ScBiTi2O6 (R3) by GGA-PBEsol → net magnetic moment 0.19 μB per atom
C15 NaPt2 (Fd-3m) by vdW-DF-cx (remark: doubtful) → density of states within about 0.2 eV of the Fermi level 0.395 states/eV per atom
SiTi (Fm-3m) by r²SCAN → volume 16.5 Å³ per atom
MgZn2O3 (Cm), -1% uniaxial strain along [010] by MACE-MPA-0 (machine-learned potential) → energy relative to the unstrained cell 0.476 meV/atom, uniaxial stress, positive in tension -1.244 GPa
LiNaAsPN4 (I-4) by PET-OMAD-S (machine-learned potential) → bulk modulus 108 GPa
monoclinic VLiO3 by GGA-PBEsol → lattice constant a 10.23 Å, lattice constant b 8.303 Å, lattice constant c 5.826 Å, density 3.054 g/cm³, mean distance to the nearest neighbour 1.738 Å, β of the conventional cell 111.5 ° [observed: a = 10.155, b = 8.421, c = 5.881 Å (powder XRD, on the paper's own axes), density 3.005 g/cm³ (single crystal, Archimedes)]
KRbCd2O3 (R-3m) by MACE-MPA-0 (machine-learned potential) (remark: without LO-TO splitting) → highest zone-center phonon frequency 644 cm⁻¹
BiSbSe2Te, two-dimensional crystal by SCAN → ionization potential 5.81 eV
NaLaOS (P4/nmm) by GGA-PBE → volume 20.3 Å³ per atom
RuSi2 (Fm-3m), in the unit cell of CoSi2 by GGA-PBEsol → density of states within about 0.2 eV of the Fermi level 0.597 states/eV per atom, mean Fermi velocity 6.539 10⁵ m/s
NiRb2Te2 (Immm), uniaxial strain ε = -2% along [010] by GGA-PBE → energy relative to the unstrained cell 1.209 meV/atom, uniaxial stress, positive in tension -0.557 GPa
rock-salt HfN (Fm-3m) by SCAN → density of states within about 0.2 eV of the Fermi level 0.292 states/eV per atom, mean Fermi velocity 11.33 10⁵ m/s